L12 SnPt3, -2.25% isotropic strain within the (110) plane by DFT-PBEsol -> density of states within about 0.2 eV of the Fermi level 0.304 states/eV per atom, mean Fermi velocity 3.181 10⁵ m/s, energy relative to the unstrained cell 14.71 meV/atom, mean in-plane stress, positive in tension -6.320 GPa
Ge2SiN4 (I-42d), +3% uniaxial strain along [100] by DFT-PBE -> energy relative to the unstrained cell 5.580 meV/atom, uniaxial stress, positive in tension 5.609 GPa
α-quartz SiO2 by PET-OMat-S (machine-learned potential) (remark: doubtful: the cell is unstable against strain in DFT) -> shear modulus (Hill average) 43.70 GPa, Young's modulus (Hill average) 95.79 GPa, elastic constant C11 90.38 GPa, elastic constant C12 7.74 GPa, elastic constant C13 15.87 GPa, elastic constant C33 96.85 GPa [measured: shear modulus = 29.47 GPa (quartz, single crystal, AT-cut plate, thickness-shear mode), Young's modulus = 76 GPa (quartz, single crystal, whisker, tensile along whisker axis), C11 = 86.74 GPa (α-quartz, 298 K, constant electric field), C12 = 6.99 GPa (alpha quartz, single crystal), C13 = 11.91 GPa (alpha quartz, single crystal), C33 = 105.9 GPa (α quartz, single crystal)]
hexagonal AuSrAs (P63/mmc), (10-10) in-plane biaxial strain of +3%, no out-of-plane cell relaxation by PET-OMat-S (machine-learned potential) -> energy relative to the unstrained cell 17.00 meV/atom, mean in-plane stress, positive in tension 3.312 GPa
orthorhombic WTaO4 (Cmmm) by DFT-PBE -> density of states within about 0.2 eV of the Fermi level 0.439 states/eV per atom
orthorhombic TiTaHf2O8 (Pmm2) by r2SCAN+rVV10 -> magnetic moment 0.08 μB/atom
monoclinic KSbS2 (C2/c), shear strain of +3.38% between the [001] and [010] directions by DFT-PBE -> electron effective mass 0.49 m_e
TiIrSi2 (Pmc21) by DFT-PBEsol -> volume 13.9 Å³/atom
tetragonal AlCo2Ta (P4/mmm) by SevenNet-l3i5 (machine-learned potential) (remark: doubtful: it relaxed to a cell whose proportions differ from the given one's by over 8%) -> lowest optical phonon at the zone centre (negative if imaginary) 111.2 cm⁻¹
As (Pm-3m) by DFT-r2SCAN -> volume 19.8 Å³/atom [measured: As (R-3m): volume = 21.52 Å³/atom (299 K, diffraction)]
HfZrC2 (P4/mmm), -4.5% uniaxial strain along [100] by DFT-PBE -> density of states within about 0.2 eV of the Fermi level 0.136 states/eV per atom, energy relative to the unstrained cell 35.98 meV/atom, uniaxial stress, positive in tension -20.19 GPa
trigonal W2SeTe3 (P3m1), -1.5% axial strain in the [1-100] direction by HSE06@PBE -> theoretical band gap 1.15 eV
La4HfTi3O14 (R-3m), -3.6% biaxial strain in the (0001) plane, other dimensions held by DFT-PBE -> mean distance to the nearest neighbour 2.041 Å, shortest distance from O to its first shell of neighbours 1.945 Å, longest distance from O to its first shell of neighbours 2.240 Å
orthorhombic Al8EuSr (Cmmm), -3% isotropic strain within the (001) plane by DFT-PBE -> magnetic moment 0.69 μB/atom
monoclinic ZnMg3O4 (C2/m) by PET-OMat-S (machine-learned potential) -> volume 9.8 Å³/atom
orthorhombic SnTaS4 (Cmmm), under 3 GPa pressure by MACE-MPA-0 (machine-learned potential) -> volume 21.8 Å³/atom